Formula  Symmetry  Case  Functional  Remark  Result  expt.
Sn3Si5  R3m, no. 160  P-on-Si substitution (site 4 of 5), +1.6% biaxial strain in the (0001) plane, 1/20 doping  LDA  -  density of states within about 0.4 eV of the Fermi energy 0.116 states/eV per atom  -
SnSi2  I4/mmm, no. 139  neutral Sn-on-Si antisite defect, simulation box of 27 atoms  r²SCAN  doubtful  density of states within about 0.4 eV of the Fermi energy 0.401 states/eV per atom  -
ScTiN2  P4/mmm, no. 123  Al-on-Sc substitution, 1 of 8 replaced  optB88-vdW  -  density of states within about 0.4 eV of the Fermi energy 0.294 states/eV per atom  -
WMoS3O  Amm2, no. 38  -  GGA-PBEsol  -  density of states within about 0.4 eV of the Fermi energy 0.510 states/eV per atom  -
pyrite-type palladium diselenide  -  Te-on-Se substitution, 1 of 16 replaced  GGA-PBE  -  density of states within about 0.4 eV of the Fermi energy 0.579 states/eV per atom  -
zirconium digermanide  P21/m, no. 11  -  GGA-PBEsol  -  density of states within about 0.4 eV of the Fermi energy 0.273 states/eV per atom  -
TiW  Cmmm, no. 65  -  SCAN  -  density of states within about 0.4 eV of the Fermi energy 1.196 states/eV per atom  -
MnBi  P63/mmc  -  LDA  -  density of states within about 0.4 eV of the Fermi energy 0.909 states/eV per atom; spin polarization P close to the Fermi level -31.53 %; largest atomic spin magnetic moment 2.972 μB  ordered moment = 3.9 μB (for Mn, at 5 K, by neutron diffraction, on a single crystal)
A15 triniobium germanide  Pm-3n, no. 223  -  GGA-PBEsol  doubtful  density of states within about 0.4 eV of the Fermi energy 1.038 states/eV per atom  -
Mo3VS7Se  Cm, no. 8  -  r2SCAN+rVV10  -  density of states within about 0.4 eV of the Fermi energy 0.242 states/eV per atom  -
Pt2SSe3  Pm  In substituting for Pt (next to 2 S and 4 Se), 25% In  GGA-PBEsol  -  density of states within about 0.4 eV of the Fermi energy 0.269 states/eV per atom  -
WMoN2  P63/mmc, no. 194  Sb-on-W substitution, 1 of 8 replaced  GGA-PBEsol  -  density of states within about 0.4 eV of the Fermi energy 0.409 states/eV per atom  -
FeB-type titanium monosilicide  Pnma, no. 62  Nb-on-Ti substitution, dopant: Nb, 25%  GGA-PBEsol  doubtful: the average over energy may be far from the value at the Fermi level itself, and can even change the other way  density of states within about 0.4 eV of the Fermi energy 0.469 states/eV per atom  -
TlBPAs  R3m, no. 160  -  GGA-PBE  -  density of states within about 0.4 eV of the Fermi energy 0.157 states/eV per atom  -
Ag3Cu3In2  Pmm2, no. 25  Cd-on-In substitution (site 2 of 2), dopant: Cd, 12.5%  WC  -  density of states within about 0.4 eV of the Fermi energy 0.255 states/eV per atom  -
PdNiSi  P31m, no. 157  Zn-on-Si substitution (next to 6 Ni and 3 Pd), 1 of 9 replaced  rev-vdW-DF2  -  density of states within about 0.4 eV of the Fermi energy 0.376 states/eV per atom  -
trigonal BaSi2  P-3m1  neutral Ba interstitial, 54-atom cell  GGA-PBE  -  density of states within about 0.4 eV of the Fermi energy 0.393 states/eV per atom  -
VCr  Pm-3m, no. 221  Pt-on-Cr substitution, 1 of 16 replaced  RPBE  -  density of states within about 0.4 eV of the Fermi energy 0.778 states/eV per atom  -
Ru3RhAl4  Im-3m, no. 229  Cu-on-Rh substitution, 1 of 4 replaced  r²SCAN  -  density of states within about 0.4 eV of the Fermi energy 0.600 states/eV per atom  -
BaFe2Al9  P6/mmm, no. 191  -  GGA-PBEsol  doubtful  density of states within about 0.4 eV of the Fermi energy 0.525 states/eV per atom  -
SnSi5  P-3m1  -  WC+SOC  -  density of states within about 0.4 eV of the Fermi energy 0.103 states/eV per atom  -
WGeSi  I4mm  Al substituting for Ge, 20% Al  AM05  doubtful: the average over energy may be far from the value at the Fermi level itself, and can even change the other way  density of states within about 0.4 eV of the Fermi energy 0.224 states/eV per atom  -
TaSiC2  P3m1, no. 156  -  GGA-PBEsol  -  density of states within about 0.4 eV of the Fermi energy 0.228 states/eV per atom  -
β-molybdenum(IV) telluride  -  -  rVV10  -  density of states within about 0.4 eV of the Fermi energy 0.377 states/eV per atom  -
InSbTe3  R3m, no. 160  Br-on-Te substitution (next to 3 Sb), dopant: Br, 4.76%  LDA  -  density of states within about 0.4 eV of the Fermi energy 0.277 states/eV per atom  -
HfNb2CN2  C2/m, no. 12  -  GGA-PBEsol  -  density of states within about 0.4 eV of the Fermi energy 0.397 states/eV per atom  -
LaFeSi  P4/nmm, no. 129  Mn-on-Fe substitution, 1 of 8 replaced  GGA-PBEsol  -  density of states within about 0.4 eV of the Fermi energy 0.879 states/eV per atom; spin polarization P close to the Fermi level -12.25 %; net μ_spin per cell 2.096 μB; largest atomic spin magnetic moment 1.518 μB  -
WNb2MoO10  P-4m2, no. 115  -  LAK  -  density of states within about 0.4 eV of the Fermi energy 0.303 states/eV per atom  -
AlCu  P-6m2, no. 187  Ge-on-Al substitution, 1 of 18 replaced  GGA-PBE  -  density of states within about 0.4 eV of the Fermi energy 0.258 states/eV per atom  -
Rb4Au7Sn2  R-3m, no. 166  Ba-on-Rb substitution (17-fold site), 1 of 8 replaced  GGA-PBE  -  density of states within about 0.4 eV of the Fermi energy 0.300 states/eV per atom  -
platinum  R-3m, no. 166  neutral C interstitial defect, biaxial ε∥ = +2.4% on (111), 27 atoms/cell  LDA  -  density of states within about 0.4 eV of the Fermi energy 1.297 states/eV per atom  -
AgCuAs2Te2  Pmn21, no. 31  Br-on-Te substitution (next to 3 Ag and 1 As), 1 of 8 replaced  rSCAN  -  density of states within about 0.4 eV of the Fermi energy 0.282 states/eV per atom  -